Simulation summary

KF (potassium fluoride) in Fm-3m, No. 225
functional: DFT-PBE
cell volume per atom: 19.9 Å^3/atom
observed: volume 19.11 Å³/atom (diffraction)

intermetallic ThFe2Zn2 in I4/mmm, No. 139
functional: DFT-r2SCAN
ΔHf: 0.03 eV per atom